Computed values

compound	symmetry	case	theory	remark	result	expt.
Ge2SSe	Pmc2_1, orthorhombic	+3% biaxial strain in the (001) plane	LDA	-	atomic volume 21.0 Å^3/atom	-
AlGeN2	P6_3/mmc, hexagonal	-	PBEsol	-	atomic volume 11.0 Å^3/atom	-
silver chromium diselenide	R3m, rhombohedral	no spin	PBEsol	-	total energy with respect to the ferromagnetically initialized calculation 715.9 meV per Cr atom	-
Fe3Ge	Pm-3m, cubic	-	PBEsol	without LO-TO splitting	ω_max(Γ) 287 cm⁻¹	-
cubic CsPbBr3	Pm-3m	-	PBE+D3(BJ)	-	atomic volume 42.0 Å^3/atom	volume = 40.45 Å³/atom (diffraction)
TaZr2N3	I4/mmm	-	PBEsol	-	atomic volume 11.3 Å^3/atom	-
BiSbSeTe2	-	freestanding sheet, +2% biaxial strain in its plane	SCAN	-	ionisation energy 5.45 eV	-
Al4TeSeS2	P3m1, trigonal	-	MACE-MPA-0+D3(BJ) (machine-learned potential)	-	incompressibility 27 GPa	-
MoSSe	-	freestanding sheet, +3% biaxial strain in its plane	r²SCAN	doubtful	ionisation energy 5.29 eV	-
TiVGa5	Pmc2_1, orthorhombic	+1% biaxial strain in the (010) plane	PBE	-	atomic volume 16.4 Å^3/atom	-
Sb2WO6	Aea2	-	PBEsol	-	formation energy -1.78 eV/atom	-
Y6ScGaN8	C2/m, monoclinic	-	PBEsol	-	formation energy -1.63 eV/atom	-
In3GaS4	Pm, monoclinic	-	r2SCAN+D3(BJ)	-	mass per unit volume 4.499 g/cc; mean nearest-neighbor separation 2.442 angstrom; unit-cell parameter a 6.581 angstrom; lattice parameter b 3.788 angstrom; lattice parameter c 8.325 angstrom; lattice angle β of the conventional cell 105.3 deg	-
HfZrNbS6	P3m1, trigonal	-	r²SCAN	-	density of electronic states g(E) within roughly 0.2 eV on either side of the Fermi level 0.280 states/eV per atom	-
Cs2NaYCl6	Fm-3m	-	PET-OMAD-S+D3(BJ) (machine-learned potential)	-	atomic volume 28.8 Å^3/atom	volume = 30.97 Å³/atom (diffraction)
Sr4GeSeTe4	R3m, rhombohedral	-	rSCAN	-	calculated Eg (direct) 1.306 eV	-
Ga3Al2Sb5	R3m, rhombohedral	-	PBE	-	mass per unit volume 4.810 g/cc; mean nearest-neighbor separation 2.692 angstrom; unit-cell parameter a 4.401 angstrom; lattice parameter c 53.84 angstrom; average distance from the Sb site to its 4 nearest neighbors 2.694 angstrom	-
CoNi2GeAl2	P4mm, tetragonal	-1.2% uniaxial strain along [110]	PBE	-	atomic volume 12.2 Å^3/atom	-
GaAl2Sb3	I-4m2, tetragonal	+0.5% uniaxial strain along [001]	PBE	-	atomic volume 30.5 Å^3/atom	-
Cu2BiSbTe4	P2_1/m, monoclinic	-	PBE+D3(BJ)	-	mean first-shell distance at the Te site 2.620 angstrom	-
beta-tritin tetranitride	P6_3/m, hexagonal	-1.5% uniaxial strain along [0001]	PBE	-	mean lateral strain ε_lat 0.395 %	-
ScTaO4	P-4m2	-	LDA	-	mass per unit volume 7.908 g/cc; mean nearest-neighbor separation 2.008 angstrom; unit-cell parameter a 3.462 angstrom; lattice parameter c 5.079 angstrom; average distance from the Sc site to its 4 nearest neighbors 2.042 angstrom	-
NaCl-type strontium monoxide	-	-	PBEsol	-	incompressibility 94 GPa	bulk modulus = 91 GPa (powder, high-pressure X-ray diffraction)
Cd2SSe	P3m1, trigonal	+2.4% biaxial strain in the (10-10) plane	PBE	-	conduction-band effective mass 0.08 m_0	-